[r2SCAN] hexagonal ErGaO3 (remark: 4f levels left out): calculated band gap = 3.68 eV
[HSE06] MoS2Se4W2 [P3m1]: calculated band gap = 1.13 eV
[r2SCAN] mercury(I) tungstate [C2/c]: calculated band gap = 2.18 eV
[HSE06] hexagonal Y2O2S [P-3m1]: calculated band gap = 4.21 eV [experiment: band gap = 4.6 eV]
[HSE06] K2(N3)Cl [R-3m]: calculated band gap = 5.53 eV
[HSE06] lithium metathiogermanate [Cmc2_1]: calculated band gap = 3.51 eV
[HSE06] CuORb [Pnma]: calculated band gap = 2.49 eV
[HSE06 with spin-orbit coupling] AuNaTe [P6_3/mmc]: calculated band gap = 0.00 eV
[HSE06] PReS [Pmn2_1]: calculated band gap = 0.00 eV
[HSE06 with spin-orbit coupling] S2TeTl2 [Cmc2_1]: calculated band gap = 0.67 eV
[PBEsol] fluorite-type rhodium dihydride: calculated band gap = 0.00 eV
[r2SCAN] CLu2Pb [P6_3/mmc]: calculated band gap = 0.00 eV
[r2SCAN+rVV10] KScO2 [P63/mmc]: calculated band gap = 4.28 eV
[DD-r2SCANH with spin-orbit coupling] BiSbS2I2 [Pmn21]: calculated band gap = 1.85 eV
[r2SCAN] MgN3OTi3 [P4/mmm]: calculated band gap = 0.00 eV
[DD-r2SCANH with spin-orbit coupling] cubic potassium tantalum oxide: calculated band gap = 4.12 eV [experiment: band gap = 3.6 eV (perovskite)]